Computed values

rVV10 predicts that TiSn3Se8 in Cmmm (under 1 GPa) (remark: doubtful: the cells may differ in a second way, such as a distortion that only some of them made, so their differences needn't come from the stated change) has a mean density of states in a window of roughly ±0.4 eV centred on E_F of 0.466 states/eV per atom.
GGA-PBEsol predicts that ScAlN2 in C2/m (-1.6% biaxial strain parallel to (010)) has a maximum first-shell bond length around nitrogen of 2.207 Å and a strain component in the direction normal to (010) of 0.725 %.
SevenNet-0 (machine-learned potential) predicts that GaAl3As4 in Pmm2 has a mean atomic volume of 23.6 Å^3/atom.
GGA-PBE predicts that PtCuSn2 in Pnnm (+3% biaxial strain parallel to (001)) has a mean atomic volume of 20.5 Å^3/atom.
DFT-LDA gives B3PAsSb in Imm2 a speed of sound (longitudinal, polycrystalline) of 7.633 km s⁻¹, a shear sound speed (polycrystalline) of 4.823 km s⁻¹ and a Debye temperature (elastic) of 655.6 K.
CHGNet 0.3.0 (machine-learned potential) predicts that C15 YPt2 has a lowest zone-center optical phonon frequency (negative if imaginary) of -38.94 1/cm.
GGA-PBE predicts that GeSiO4 in I-4 (+0.75% biaxial strain parallel to (001)) (remark: without LO-TO splitting) has a highest-frequency Γ mode without LO–TO splitting of 983 1/cm.
PBE0 predicts that SiO2 in Fddd has a computed energy band gap of 8.27 eV. Experiment gives SiO2 (phase not stated) a band gap of 9.0 eV (300 K).
PET-OMat-S (machine-learned potential) predicts that AlSb in Cmcm (-3% uniaxial strain along [010]) (remark: without LO-TO splitting) has a highest-frequency Γ mode without LO–TO splitting of 235 1/cm. In the lab, unstrained AlSb (F-43m) shows a highest zone-centre phonon of 319 cm⁻¹ (infrared reststrahlen reflectivity).
DFT-LDA gives CsRb3I2Br2 in I4/mmm a lowest zone-center optical phonon frequency (negative if imaginary) of 20.66 1/cm.
DFT-LDA gives AgTl in P4/mmm (same cell size and shape as AgCd) a compression modulus of 163 GPa.
GGA-PBEsol gives TiTaRuPt in Pmmm a mean density of states in a window of roughly ±0.2 eV centred on E_F of 0.976 states/eV per atom, a Fermi-surface average of v_F of 4.342 10⁵ m/s, a G_H of 85.84 GPa, a Hill-averaged Young's modulus of 230.8 GPa, a ħω_p (directional average) of 6.254 eV and a ρ × λ (directional average) of 6.434 10⁻¹⁶ Ω m².